rhombohedral LaAlO₃, P = 8 GPa | PET-MAD-S 1.6 (machine-learned potential) | V/N 10.4 Å³ per atom; vs experimental value: LaAlO3 (R-3c) at ambient pressure: volume 11.05 Å³/atom (diffraction)
K in Im-3m | MACE-MPA-0 (machine-learned potential) | V/N 74.8 Å³ per atom; vs experimental value: volume 75.62 Å³/atom (diffraction)
SrAs₂O₆ in #162 | LDA | V/N 12.2 Å³ per atom
Mg₂Sb in #225 | r²SCAN | V/N 27.0 Å³ per atom
MoAl₂ in #191 | GGA-PBEsol | V/N 14.9 Å³ per atom
Ni₃CdN in #221 | GGA-PBEsol | V/N 10.9 Å³ per atom; vs experimental value: volume 11.40 Å³/atom (diffraction)
NiB in Cmcm | PET-OMAD-S (machine-learned potential) | V/N 7.9 Å³ per atom; vs experimental value: volume 8.02 Å³/atom (diffraction)
zinc-blende CdTe | Stillinger-Weber (force field) | V/N 34.0 Å³ per atom; vs experimental value: volume 34.01 Å³/atom (diffraction)
2H-Ag, P = 3 GPa | PET-OMat-S (machine-learned potential) | V/N 17.3 Å³ per atom; vs experimental value: Ag (P63/mmc) at ambient pressure: volume 17.81 Å³/atom (diffraction)
IrCuAl₂ in #123 | r²SCAN | V/N 13.2 Å³ per atom
B1 CdO | GGA-PBEsol | V/N 13.0 Å³ per atom; vs experimental value: volume 12.94 Å³/atom (diffraction)
zinc-blende AlAs in #216 | PBE+D3 | V/N 23.1 Å³ per atom; vs experimental value: volume 22.67 Å³/atom (diffraction)